NiAs-type MoN in P63/mmc by PET-MAD-S 1.6 (machine-learned potential) -> volume 10.0 Å³/atom [observed: MoN (P63mc): volume 10.01 Å³/atom (diffraction)]
magnesium orthostannate in C2/m, No. 12, ε_[100] = +0.75%, uniaxial by rigid-ion Morse (force field) -> ΔE vs. the undeformed cell 0.304 meV/atom, stress along the uniaxial loading direction (positive for tension) 1.117 GPa